First-principles data

TmBi$_{2}$O$_{4}$Br [P4/mmm, no. 123], biaxially strained by +1.5% in the (001) plane by DFT (LDA) → magnetic moment 0.2 Bohr magnetons per atom
Cr5Pb [Cmmm] by DFT (LDA) (remark: doubtful) → magnetic moment 0.3 Bohr magnetons per atom
TaTi$_{4}$CN$_{4}$ [P3m1, no. 156] by DFT (PBEsol) (remark: doubtful: the run may have ended in a false, metastable or unconverged electronic or spin state) → magnetic moment 0.0 Bohr magnetons per atom
MnCoNiSn [F-43m, no. 216], keeping the MnCoNiAl lattice by MS-PBEl → magnetic moment 1.4 Bohr magnetons per atom; vs measured: unstrained MnCoNiSn (F-43m): saturation moment per atom = 1.2 μB (5 K, magnetisation isotherm to 50 kOe)
Ta2CrMn2Fe [C2/m] by DFT (PBEsol) → magnetic moment 0.4 Bohr magnetons per atom
CrFe$_{2}$Ir$_{9}$ [P-3m1, no. 164] by DFT (PBEsol) (remark: doubtful: two programs disagree under PBEsol) → magnetic moment 0.5 Bohr magnetons per atom
MnPtNi$_{4}$ [Cmmm, no. 65], [100] axis strained uniaxially by -0.75% by DFT (r2SCAN) → magnetic moment 1.2 Bohr magnetons per atom
VMo$_{3}$Ru$_{4}$ [P-6m2, no. 187] by OFR2 → magnetic moment 0.1 Bohr magnetons per atom
VPt [Pm-3m, no. 221] by DFT (r2SCAN) → magnetic moment 1.3 Bohr magnetons per atom
MnCo$_{2}$In$_{3}$ [Cmmm, no. 65] by hybrid DFT (HSE06) (remark: doubtful: the cell isn't fully relaxed) → magnetic moment 1.1 Bohr magnetons per atom
Ba2IrZnO6 [Fm-3m], +2% biaxial strain in the (001) plane by hybrid DFT (HSE06) (remark: not the ground state) → magnetic moment 0.3 Bohr magnetons per atom
AgFeSe$_{2}$ [I-42d, no. 122], keeping the AgFeS$_{2}$ lattice by r²SCAN+rVV10 → magnetic moment 0.0 Bohr magnetons per atom